Simulation summary

Hf₃S₅Se in Cm by B1WC -> calculated E_gap 1.8 eV [measured: Hf3S5Se (alloy, P-3m1): band gap 1.73 eV (300 K, optical absorption edge)]
gallium aluminum antimonide (GaAl₄Sb₅) in I-4m2 by HSE06 -> calculated E_gap 1.5 eV [measured: Al0.8Ga0.2Sb (alloy, F-43m): band gap 1.49 eV (300 K, cast ingot, p-type 8.6e17 to 2.8e18 cm-3, optical)]